{"compound": "LiSrSb", "space_group": "P63/mmc", "method": "DFT-LDA", "V/N [Å³/atom]": 26.0, "experiment": "LiSrSb (Pnma): volume = 27.29 Å³/atom (diffraction)"}
{"compound": "NaLiSnO3", "space_group": "C2", "method": "AM05", "CBM effective mass [m_0]": 0.42}
{"compound": "Mg2Cd2Zn2Se5S", "space_group": "C2", "method": "GGA-PBEsol", "wavenumber of the lowest-lying optical phonon at the Brillouin zone centre (negative if imaginary) [cm⁻¹]": 44.35}
{"compound": "MgNbPt2", "space_group": "P4/mmm", "method": "AM05", "remark": "without LO-TO splitting", "highest-frequency Γ mode without LO–TO splitting [cm⁻¹]": 302}
{"compound": "HfIr2Si2", "space_group": "I4/mmm", "method": "PET-OMat-S (machine-learned potential)", "Voigt–Reuss–Hill shear modulus [GPa]": 81.85, "modulus of elasticity (Hill average) [GPa]": 217.0, "elastic constant C11 [GPa]": 301.3, "elastic constant C12 [GPa]": 183.9, "elastic constant C13 [GPa]": 133.4, "elastic constant C33 [GPa]": 360.2}
{"compound": "Cu2Al2SeSTe2", "space_group": "C2", "method": "HSE", "calculated direct band gap [eV]": 1.804}
{"compound": "Mo4W5", "space_group": "P-3m1", "system": "shear strain of +3% between the [1-100] and [0001] directions", "method": "CHGNet 0.3.0 (machine-learned potential)", "strain energy per atom [meV/atom]": 2.179, "shearing stress (τ) [GPa]": 1.512}
{"compound": "FeSi-type PtAl", "system": "[111] axis strained uniaxially by +1.2%", "method": "MEAM (force field)", "remark": "without LO-TO splitting", "highest-frequency Γ mode without LO–TO splitting [cm⁻¹]": 437}
{"compound": "hexagonal Lu2O3", "method": "GGA-PBEsol", "static dielectric constant": 20.6, "experiment": "Lu2O3 (Ia-3): static permittivity = 12.5 (polycrystal, 298 K)"}
{"compound": "PbGa2S2Se2", "space_group": "Cccm", "method": "r²SCAN", "V/N [Å³/atom]": 25.2}
{"compound": "AgAl4", "space_group": "R-3m", "system": "[11-20] axis strained uniaxially by +2%", "method": "EAM (force field)", "strain energy per atom [meV/atom]": 1.390, "uniaxial stress (tension positive) [GPa]": 1.216}
{"compound": "Sn2GeSi7", "space_group": "Imm2", "method": "r²SCAN", "remark": "doubtful: the gap is so narrow that the bands may be inverted", "CBM effective mass [m_0]": 0.30}